First-principles data

Au4 Cu3 in #139 was studied in EAM (force field) (remark: doubtful: it relaxed to a cell whose proportions differ from the given one's by over 8%), where its V/N equals 14.9 Å³/atom.
Ge1 Mn1 Sr1 in #129 (+1% uniaxial strain parallel to [001]) was studied in PBEsol+DMFT, where its largest persistent d-electron local moment in the paramagnet equals 2.567 μB and its maximum short-time (τ = 0) d-shell moment equals 3.004 μB.
MgZn4SSe4 in I-4m2 (-2% uniaxial strain along [001]) was studied in HSE06 hybrid DFT, where its avg. transverse strain εT equals 0.761 %.
Within DFT (PBEsol), BN in F-43m (+3.6% uniaxial strain along [001], other dimensions held) is found to have a minimum optical phonon frequency ω_min at the Γ point (imaginary modes negative) of 988.2 cm⁻¹.
Be2 S3 Se2 Zn3 in #160 was studied in r2SCAN meta-GGA, where its volumetric mass density equals 4.164 g/cm³, its average nearest-neighbor distance equals 2.247 angstrom, its lattice parameter a equals 3.745 angstrom, its lattice parameter c equals 46.13 angstrom and its average distance from the Be site to its 4 nearest neighbors equals 2.236 angstrom.
Within r²SCAN+rVV10+SOC, Ag1 Au4 in #12 is found to have a DOS within ~0.4 eV of EF of 0.256 states/eV per atom.
Within r2SCAN meta-GGA, silver aluminum disulfide in #33 (4 GPa) is found to have a V/N of 20.2 Å³/atom. In experiments on AgAlS2 (P3m1) at ambient pressure, the volume is 18.14 Å³/atom (diffraction).
Ca1 Cl4 Cs1 Rb1 in #107 (+2.4% biaxial strain parallel to (001)) was studied in MS2, where its computed energy gap equals 5.54 eV.
Cs1 Mg1 Sb1 in #129 was studied in PET-OMat-S+D3(BJ) (machine-learned potential), where its G_VRH equals 12.22 GPa, its Hill Young's modulus EH equals 30.63 GPa, its elastic stiffness c11 equals 45.24 GPa, its elastic stiffness c12 equals 9.30 GPa, its elastic stiffness c13 equals 12.81 GPa and its elastic stiffness c33 equals 28.82 GPa.
Au1 Cl2 H1 K4 in #10 was studied in HSE06 hybrid DFT, where its computed minimum direct energy gap equals 3.478 eV.
Hg4Zn2S3Se3 in P3m1 was studied in MACE-MPA-0 (machine-learned potential), where its ΔHf equals -0.33 eV per atom.
WMo4 in C2/m was studied in EAM (force field) (remark: without LO-TO splitting), where its highest-frequency Γ mode without LO–TO splitting equals 274 cm⁻¹.
Within PBEsol+DMFT, Ta2NbC2Si in I4mm is found to have a computed energy gap of 0.00 eV.
Within HSE06 hybrid DFT, Cl2 Pb2 Te1 in #166 is found to have a computed energy gap of 2.39 eV.
L10 VPt was studied in DFT (PBEsol), where its ΔHf equals -0.58 eV per atom.
Within r²SCAN+D4, As2 H3 Li3 in #6 is found to have a ΔHf of -0.34 eV per atom.
Within DFT-LDA, Al2 Ni1 in #65 is found to have a DOS within ~0.2 eV of EF of 0.417 states/eV per atom.
Within HSE06 hybrid DFT, Al2 B3 N1 P4 in #160 is found to have a minimum optical phonon frequency ω_min at the Γ point (imaginary modes negative) of -152.9 cm⁻¹.
Al5 N2 P2 Sb1 in #160 (+1.5% uniaxial strain parallel to [11-20]) was studied in HSE06 hybrid DFT, where its computed energy gap equals 0.00 eV.
LuB2C2 in I4/mcm was studied in HSE06 hybrid DFT, where its ΔHf equals -0.45 eV per atom.
Within DSH, In2 Se1 Te1 in #8 is found to have a computed energy gap of 1.39 eV.
H2 Hf1 Se1 in #166 was studied in MACE-MPA-0+D3(BJ) (machine-learned potential), where its ΔHf equals -0.87 eV per atom.
Li1 Rb1 S2 Zn1 in #15 (+1.5% biaxial strain parallel to (100)) was studied in r2SCAN meta-GGA, where its static dielectric constant equals 9.2.
Within optPBE-vdW, Sn2S3 in C2/m is found to have a V/N of 24.5 Å³/atom. When Sn2S3 (Pnma) is measured, the volume is 23.28 Å³/atom (diffraction).
Rb2TiBr2Cl4 in I4/mmm was studied in B3PW91, where its computed energy gap equals 3.33 eV.
Cu1 La1 Sb1 in #194 was studied in HSE06 hybrid DFT (remark: doubtful: it includes the strain energy of another functional's geometry), where its ΔHf equals -0.96 eV per atom.
Within DD-r²SCANH, As1 Li1 Ru1 Zr1 in #216 is found to have a computed minimum direct energy gap of 1.816 eV.
Within HSE06 hybrid DFT, Ni2 Si3 Ta1 in #115 is found to have a computed energy gap of 0.00 eV.
Within PET-OMat-S (machine-learned potential), Ba2 S2 Se2 Zr1 in #139 is found to have an elastic stiffness c44 of 16.68 GPa, a Poisson's ratio νH in the Hill approximation of 0.288, a longitudinal sound velocity vl (polycrystalline) of 4.242 km s⁻¹, a transverse sound velocity vt of the polycrystalline aggregate of 2.316 km s⁻¹ and a θD^el of 248.4 K.
Within DFT (PBEsol), Be1 Hg1 Mg2 S2 Te4 Zn2 in #1 is found to have a me* of 0.14 mₑ.
Co1 Ir1 V1 in #194 (+0.75% biaxial strain parallel to (0001)) was studied in DFT (PBEsol) (remark: without LO-TO splitting), where its highest-frequency Γ mode without LO–TO splitting equals 295 cm⁻¹.
Bi1 F4 Fr2 H2 Rb1 in #139 was studied in PET-MAD-S 1.6 (machine-learned potential), where its highest Gamma-point phonon wavenumber of the calculated cell equals 1292 cm⁻¹.